Calculated properties

delta-NbNi3 / vdW-DF2 / volume 13.3 Å^3/atom [measured: volume 12.32 Å³/atom (diffraction)]
EuZn2P2 (space group P-3m1, No. 164) / AM05 / volume 18.8 Å^3/atom
Sc2Al (space group P6_3/mmc, No. 194) / DFT-LDA / volume 19.9 Å^3/atom
MnP-type IrSi / PET-MAD (a learned potential that was trained on r2SCAN), at its own relaxed structure and not DFT's / volume 14.4 Å^3/atom [measured: volume 13.99 Å³/atom (diffraction)]
Zn3P2S8 (space group P-4n2, No. 118) / OFR2 / volume 20.9 Å^3/atom [measured: volume 21.31 Å³/atom (diffraction)]
C15 ZrMo2 (space group Fd-3m, No. 227) / PET-OMATPES (a learned potential that was trained on r2SCAN), at its own relaxed structure and not DFT's / volume 18.3 Å^3/atom [measured: volume 18.20 Å³/atom (diffraction)]
spinel Sn3N4 (space group Fd-3m, No. 227) / optB86b-vdW / volume 13.4 Å^3/atom
GaSb / BLYP / volume 32.0 Å^3/atom
jeppeite (K2Ti6O13) (space group C2/m) / GGA-PBEsol / volume 12.6 Å^3/atom [measured: volume 12.73 Å³/atom (diffraction)]
gamma-TiAl (space group P4/mmm) / B3LYP / volume 16.5 Å^3/atom
B2 YMg (space group Pm-3m) / r2SCAN0 / volume 27.9 Å^3/atom [measured: volume 27.37 Å³/atom (diffraction)]
alpha-Sn (space group Fd-3m) / r²SCAN / volume 35.5 Å^3/atom [measured: volume 34.19 Å³/atom (diffraction)]